When Cu3ScSe3 (trigonal, Cu2Gd2/3Se2 type) is measured, the density is 6.34 g/cm³ (X-ray). With DFT-HSE06, we obtain for Cu3ScSe3 (R-3) a calculated smallest direct gap of 1.91 eV, a ρ of 5.95 g cm⁻³ and a ΔE vs. competing phases of -10 meV per atom. With DFT-HSE06, we obtain for Li7N2H (P-6m2) a calculated smallest direct gap of 2.42 eV. With DFT-HSE06, we obtain for Pb3Sb2Te6 (R-3m) a calculated smallest direct gap of 0.71 eV. Calculations on BiTl3Br6 (P42/m) with DFT-HSE06 yield a calculated smallest direct gap of 3.36 eV. In the lab, LuSBr (Pmmn) shows a density of 5.67 g/cm³ (FeOCl type, X-ray density). With HSE06+D3, we obtain for LuSBr (Pmmn) a calculated smallest direct gap of 3.75 eV, a ρ of 5.90 g cm⁻³ and a ΔE vs. competing phases of 1 meV per atom. In the lab, BiTlS2 (R-3m) shows a band gap of 0.4 eV. Calculations on BiTlS2 (P63/mmc) with DFT-HSE06 yield a calculated smallest direct gap of 1.00 eV. With DFT-HSE06, we obtain for TlAuSe (Cmcm) a calculated smallest direct gap of 1.02 eV. Calculations on ZrGeO4 (Cmmm) with DFT-r2SCAN yield a calculated smallest direct gap of 1.99 eV. With DFT-HSE06, we obtain for pyrochlore Ti2Y2O7 a calculated smallest direct gap of 4.52 eV. Calculations on MgLiBN2 (I-4m2) with DFT-HSE06 yield a calculated smallest direct gap of 4.69 eV. In experiments on MgTe (P63mc), the band gap is 3.49 eV (β, wurtzite, direct). With DFT-HSE06, we obtain for wurtzite MgTe a calculated smallest direct gap of 3.37 eV and a calculated Eg (with SOC) of 3.09 eV. Calculations on K2CuNbSe4 (Fddd) with DFT-HSE06 yield a calculated smallest direct gap of 2.68 eV. Calculations on Ni2MnO4 (Cmmm) with DFT-HSE06 yield a calculated smallest direct gap of 3.41 eV and a ρ of 5.53 g cm⁻³. Calculations on Na2RbH2F (I-4m2) with DFT-HSE06 yield a calculated smallest direct gap of 4.75 eV. With r2SCAN+rVV10, we obtain for TaWO7Cl (P-1) a calculated smallest direct gap of 2.27 eV. With DFT-HSE06, we obtain for Ga3AgAs2Se2 (P-4m2) a calculated smallest direct gap of 1.00 eV. In the lab, MgCu2SiS4 (Pmn21) shows an optical gap of 3.2 eV (at an unstated temperature, by diffuse reflectance). With DFT-HSE06, we obtain for wurtzite-stannite MgCu2SiS4 a calculated smallest direct gap of 3.07 eV. Calculations on YAs2P3 (P-1) with DFT-r2SCAN yield a calculated smallest direct gap of 0.81 eV. With DFT-HSE06, we obtain for GaInMgS4 (I-4) a calculated smallest direct gap of 3.35 eV. With DFT-HSE06, we obtain for Cu3RbS2 (C2/m) a calculated smallest direct gap of 1.61 eV. As measured, TlInS2 (layered, C2/c) has a smallest direct gap of 2.58 eV (10 K, absorption and reflection spectroscopy). Calculations on TlInS2-II (R-3m) with r2SCAN+rVV10 yield a calculated smallest direct gap of 1.61 eV. With DFT-HSE06, we obtain for MgC2 (P42/mnm) a calculated smallest direct gap of 3.99 eV. Calculations on PbAl2Te4 (I422) with DFT-HSE06 yield a calculated smallest direct gap of 1.56 eV. With r2SCAN+rVV10, we obtain for TlF (Pmmn) a calculated smallest direct gap of 3.20 eV. Calculations on IrBi2Se4Cl (C2/m) with DFT-HSE06 yield a calculated smallest direct gap of 1.13 eV. Calculations on UHgO4 (Cmmm) with DFT-HSE06 yield a calculated smallest direct gap of 3.81 eV. Calculations on YCaNaF6 (P3) with DFT-HSE06 yield a calculated smallest direct gap of 9.96 eV. With r2SCAN+rVV10, we obtain for V3O10P (P-4) a calculated smallest direct gap of 1.95 eV. With DFT-r2SCAN, we obtain for CuKSi2 (Ama2) a calculated smallest direct gap of 1.02 eV. With DFT-HSE06, we obtain for MgPb2TeO6 (R3) a calculated smallest direct gap of 4.38 eV. With DFT-HSE06, we obtain for WI6 (R-3) a calculated smallest direct gap of 0.12 eV. Calculations on TaI2ClF6 (P21212) with DFT-HSE06 yield a calculated smallest direct gap of 2.25 eV.